Simulation summary

Calculations on BiTeF (P3m1) (+0.8% uniaxial strain parallel to [11-20]) with r2SCAN+D3(BJ) yield a volume per atom of 24.9 A^3/atom.
With HSE06, we obtain for ordered Sc1.5In0.5YN3 (Pmmm) a volume per atom of 12.7 A^3/atom.
With r2SCAN, we obtain for ordered SrScIn0.75Ga0.25 (I4mm) (+2% uniaxial strain parallel to [110]) a volume per atom of 31.9 A^3/atom.
With LDA, we obtain for BiSbAs2 (R3m) (-1% uniaxial strain parallel to [1-100]) a volume per atom of 26.6 A^3/atom.
With GFN1-xTB (tight binding), we obtain for ordered Sn0.1Si0.9 (R3m) a volume per atom of 22.8 A^3/atom.
Calculations on La2GaSi (Pmc21) with MACE-MPA-0 (machine-learned potential) yield a volume per atom of 26.4 A^3/atom.
Calculations on InAl3N3P (Pm) with rMS-RPBEl yield a volume per atom of 13.9 A^3/atom.
In experiments on AuSn (P63/mmc), the volume is 22.35 Å³/atom (diffraction). With r2SCAN, we obtain for AuSn (P21/m) a volume per atom of 22.2 A^3/atom.
As measured, In2Ge2O7 (C2/m) has a volume of 12.54 Å³/atom (diffraction). With r2SCAN+D3(BJ), we obtain for In2Ge2O7 (Fd-3m) a volume per atom of 10.4 A^3/atom.
With PBEsol, we obtain for ordered TiIn0.5Ga0.5 (P4/mmm) a volume per atom of 16.8 A^3/atom.
With PET-OMAD-S (machine-learned potential), we obtain for GeSiS2Se2 (C2) a volume per atom of 24.4 A^3/atom.
With r2SCAN+SOC, we obtain for W4Rh (I4/m) a volume per atom of 15.6 A^3/atom.
Calculations on ordered Cd0.8Hg0.2S0.2Se0.8 (R3m) with HSE06 yield a volume per atom of 28.4 A^3/atom.
With PBEsol, we obtain for Sr2N2H (C2/c) a volume per atom of 17.4 A^3/atom.
With HSE06, we obtain for Ba2SrNa (Pmmm) (remark: doubtful: it relaxed to a cell whose proportions differ from the given one's by over 8%) a volume per atom of 58.5 A^3/atom.
Calculations on In4GeS3 (I4/mmm) (-1% uniaxial strain parallel to [100]) with HSE06 yield a volume per atom of 22.0 A^3/atom.
Calculations on RbPbH2 (C2) with PBEsol yield a volume per atom of 28.8 A^3/atom.
Calculations on Ba2SH2 (P-3m1) with SevenNet-0 (machine-learned potential) yield a volume per atom of 26.4 A^3/atom.
Experiment gives AgAlS2 (I-42d) at ambient pressure a volume of 20.80 Å³/atom (diffraction). Calculations on chalcopyrite AgAlS2 (I-42d) (at 1.5 GPa) with PBEsol yield a volume per atom of 20.3 A^3/atom.
With PET-MAD-S 1.6 (machine-learned potential), we obtain for Cd2GeSiAs4 (I-42m) a volume per atom of 24.8 A^3/atom.
Calculations on InAsO2 (R-3m) with SevenNet-l3i5 (machine-learned potential) yield a volume per atom of 15.5 A^3/atom.
With PBEsol, we obtain for RhAl3 (Pm-3n) a volume per atom of 14.4 A^3/atom.
With MACE-MPA-0 (machine-learned potential), we obtain for inverse spinel Mg2SnO4 (Imma) a volume per atom of 12.0 A^3/atom.
With PET-MAD-S 1.6 (machine-learned potential), we obtain for HgGa4P4Se (R3m) a volume per atom of 21.7 A^3/atom.
Calculations on Co2AlGe2 (P-3m1) with PET-OMat-S (machine-learned potential) yield a volume per atom of 13.7 A^3/atom.
Calculations on CSi3 (R3m) with PBEsol yield a volume per atom of 14.2 A^3/atom.
With LDA, we obtain for Y2Ru3Ni (R-3m) a volume per atom of 16.2 A^3/atom.
With r2SCAN, we obtain for Zr6Zn4InSn (I4/mmm) a volume per atom of 19.5 A^3/atom.
Calculations on CdBi2Te2Se2 (C2) with PET-OMat-S (machine-learned potential) yield a volume per atom of 33.1 A^3/atom.
With PBEsol+D3(BJ), we obtain for GaAl3AsSb3 (Amm2) a volume per atom of 26.7 A^3/atom.
With PET-OMat-S (machine-learned potential), we obtain for ZnNiP (I4/mmm) a volume per atom of 13.3 A^3/atom.
Calculations on Au2AgCoIn2 (P-4m2) with HSE06 (remark: not the ground state) yield a volume per atom of 21.4 A^3/atom.